Simulation summary

Cu1 Mg1 Pd1 Si1 [F-43m] | DFT (r2SCAN) | enthalpy of formation -0.3 eV atom⁻¹
Ca1 Ge1 Mg4 Tl2 [P4/mmm] | DFT (r2SCAN) | enthalpy of formation -0.3 eV atom⁻¹
Te3 Tl5 [I4/mcm] | r²SCAN+rVV10 | enthalpy of formation -0.3 eV atom⁻¹ [experimental value: formation enthalpy -173 kJ/mol, or -0.224 eV/atom (experimental value quoted from earlier work)]
Lu2 Pt1 Si1 [Fm-3m] | DFT (r2SCAN) | enthalpy of formation -0.9 eV atom⁻¹
Li2 Mo2 N4 Zn1 [P-3m1] | DFT (r2SCAN) | enthalpy of formation -0.6 eV atom⁻¹
I4 In4 Sn1 Te1 [I4] | r²SCAN+rVV10 | enthalpy of formation -0.4 eV atom⁻¹
scandium oxyiodide [Pmmn] | r²SCAN+D4 | enthalpy of formation -2.8 eV atom⁻¹
ThCr2Si2-type SrPd2Sb2 [I4/mmm] | DFT (r2SCAN) | enthalpy of formation -0.8 eV atom⁻¹
Ge1 Nb2 Ni3 [P6<sub>3</sub>/mmc] | DFT (r2SCAN) | enthalpy of formation -0.4 eV atom⁻¹
Hf1 N1 W1 [P4/nmm] | DFT (r2SCAN) | enthalpy of formation -1.2 eV atom⁻¹
As1 Na7 Pd2 [C2/m], spin polarization neglected | DFT (r2SCAN) | enthalpy of formation -0.2 eV atom⁻¹
Al1 Mg2 Ru2 [I4/mmm] | DFT (r2SCAN) | enthalpy of formation -0.2 eV atom⁻¹